HSE06 hybrid DFT gives NiGeSe2 in P4/nmm a theoretical band-gap energy of 0.00 eV.

mBEEF predicts that C12H12Te4 in C2/m (at a pressure of 4.5 GPa) has a theoretical band-gap energy of 0.38 eV.

HSEsol gives C14H10 in P2_1 a theoretical band-gap energy of 3.55 eV.

HSE03 gives HfZr2CrC4 in P-1 (C2/m-type ordering) a theoretical band-gap energy of 0.00 eV.

HSE06 hybrid DFT gives Sc7Ni2Te2 in Imm2 (+3% uniaxial strain along [100]) a theoretical band-gap energy of 0.00 eV.

GW (G₀W₀@HSE06) gives Mg2GaVO6 in R3 a theoretical band-gap energy of 4.25 eV.

HSE06 hybrid DFT predicts that Ba4SnGe3O12 in P1 (+2% equibiaxial strain in (001)) has a theoretical band-gap energy of 4.68 eV.

HSE06 hybrid DFT gives strontium sulphide in Pm-3m a theoretical band-gap energy of 2.73 eV. Experiment gives SrS (rock salt, Fm-3m) a band gap of 4.3 eV (indirect).

HSEsol gives carbon diselenide in R-3c (at a pressure of 1 GPa) a theoretical band-gap energy of 2.78 eV.

DFT-LDA gives rock-salt SnSe in Fm-3m (started as rocksalt) a theoretical band-gap energy of 0.00 eV. As measured, SnSe (Pnma) has a band gap of 0.91 eV (300 K, optical absorption edge).

HSE06+D3 predicts that C2H6Cd in P2_1/c (shear strain of +4.5% between the [010] and [100] directions) has a theoretical band-gap energy of 4.83 eV.

HSE06 hybrid DFT predicts that Hf3Cr2C4N in R3m has a theoretical band-gap energy of 0.00 eV.

r2SCAN+rVV10 predicts that K2ZrTiO6 in Cm has a theoretical band-gap energy of 2.64 eV.

PBEsol+D3(BJ) gives KO in P63/mmc a theoretical band-gap energy of 2.51 eV.

r2SCAN meta-GGA predicts that HfPd2Cu in I4/mmm has a theoretical band-gap energy of 0.00 eV.

PBEsol+DMFT gives MnPt7 in Cmmm (+0.75% biaxial strain in the (001) plane) a theoretical band-gap energy of 0.00 eV.

vdW-DF2 predicts that C18H12N4 in P-1 (biaxially strained by +3% in the (001) plane, cell otherwise fixed) has a theoretical band-gap energy of 1.71 eV.

HSE06 hybrid DFT gives Ag3Cu5 in P2/m (+3% biaxial strain in the (001) plane) a theoretical band-gap energy of 0.00 eV.

DSH predicts that C12H12N2Se2 in P-1 has a theoretical band-gap energy of 4.37 eV.

HSE06 hybrid DFT predicts that Cd5Mg2Se2Te5 in R3m has a theoretical band-gap energy of 1.39 eV.

DFT (PBEsol) gives Cd3ZnSe3Te in Pm a theoretical band-gap energy of 0.60 eV.

HISS gives Pd5Ag in C2/m (-2% biaxial strain in the (001) plane) a theoretical band-gap energy of 0.00 eV.

r2SCAN+D3(BJ) gives boron monoselenide in Fmm2 a theoretical band-gap energy of 2.12 eV.

mBJ gives In2HfSiO7 in Cm (under uniaxial strain of +1.6% in the [001] direction) a theoretical band-gap energy of 5.00 eV.

r2SCAN0 predicts that LiCuZnHfS4 in P222 (under uniaxial strain of -2% in the [010] direction) has a theoretical band-gap energy of 3.41 eV.

r2SCAN-L gives C28H14F2N4 in P-1 a theoretical band-gap energy of 0.24 eV.

r2SCAN meta-GGA gives NaHg2GaS4 in I-42m (+1.5% equibiaxial strain in (001)) a theoretical band-gap energy of 1.04 eV.

evGW0@r2SCAN predicts that C12H24N2S2 in P-1 (at a pressure of 1.5 GPa) has a theoretical band-gap energy of 4.57 eV.

B3PW91 predicts that Lu5CuSe6S2 in R3m has a theoretical band-gap energy of 2.56 eV.

SCAN gives Sc2In2AlN5 in R3m (at 20 GPa) a theoretical band-gap energy of 2.25 eV.

DFT (PBEsol) predicts that Y2Ir6B in Fm-3m (-1% biaxial strain in the (001) plane) has a theoretical band-gap energy of 0.00 eV.

HSE12+SOC predicts that C4H5BrN2O in P-1 (at 3 GPa) has a theoretical band-gap energy of 5.01 eV.